Simulation summary

We ran r²SCAN+rVV10 on Sn₃SiO₈ in Pmmm (+2% isotropic strain within the (010) plane) and found that its conduction-band effective mass is 0.20 m_0.
We ran DFT-PBE on HfVSi₄ in Amm2 and found that its enthalpy of formation is -0.40 eV atom⁻¹.
We ran DFT-PBEsol on cubic SrSnO3 in Pm-3m and found that its bulk modulus B_0 is 160 GPa.
When Fe₂Co₃Pt₃ in P4̄m2 (strained +1.5% in shear between [001] and [100]) is calculated with EAM (force field), the energy relative to the unstrained structure is 0.769 meV/atom and the shear stress is 1.330 GPa.
We ran SevenNet-l3i5 (machine-learned potential) on rutile-type cobalt difluoride (-1.6% isotropic strain within the (001) plane) (remark: without LO-TO splitting) and found that its maximum zone-center phonon frequency (no LO-TO splitting) is 441 cm-1.
We ran DFT-HSE06 on Sc₃AlN₄ in Cmmm (uniaxial [001] strain of +2%) and found that its calculated minimum direct band gap is 1.203 eV.
We ran PW91 on NiCoB₂ in P2₁/m and found that its N(E) within ~0.2 eV of E_F is 0.492 states/eV per atom.
We ran DFT (LDA) on Na2TaNbO6 in R3 and found that its calculated minimum direct band gap is 2.715 eV.
When VHfCN in I4̄m2 is calculated with DFT-PBEsol, the mean atomic volume is 10.4 Å³ per atom.
We ran DFT-r2SCAN on potassium tantalum oxide in Pm3̄m (uniaxial [111] strain of -4.5%) and found that its calculated band gap is 2.47 eV. As measured, unstrained KTaO3 (Pm-3m) has a band gap of 3.6 eV (powder, diffuse reflectance absorption spectroscopy).
We ran PBE+D3(BJ) on LiCd₅O₃F₅ in R3m (remark: doubtful) and found that its hole effective mass m_h* harmonically averaged over directions is 1.784 m_0.
We ran DFT (LDA) on Ti₃Cr₃S in Cm and found that its unit-cell parameter a is 4.844 angstrom, its cell length b is 7.632 angstrom, its cell length c is 4.994 angstrom, its density is 5.974 g/cm^3, its nearest-neighbor distance averaged over all atoms is 2.275 angstrom and its β angle of the conventional unit cell is 92.93 degrees.
We ran DFT-PBEsol on Hf₃ZrO₈ in I4̄2m (remark: doubtful) and found that its hole effective mass m_h* harmonically averaged over directions is 1.221 m_0.
When Pd₃NiGe₂Si₂ in Pm (uniaxial [100] strain of -1.5%) is calculated with DFT-PBE, the mean atomic volume is 15.1 Å³ per atom.
When VPtTe4 in P2/m (at 4 GPa) is calculated with DFT-PBEsol, the mean atomic volume is 23.2 Å³ per atom.
We ran HSE06@PBE on cubic BZO (-1.6% isotropic strain within the (110) plane) and found that its calculated band gap is 4.91 eV. Measurements on unstrained BaZrO3 (cubic perovskite, Pm-3m) find a band gap of 5.3 eV.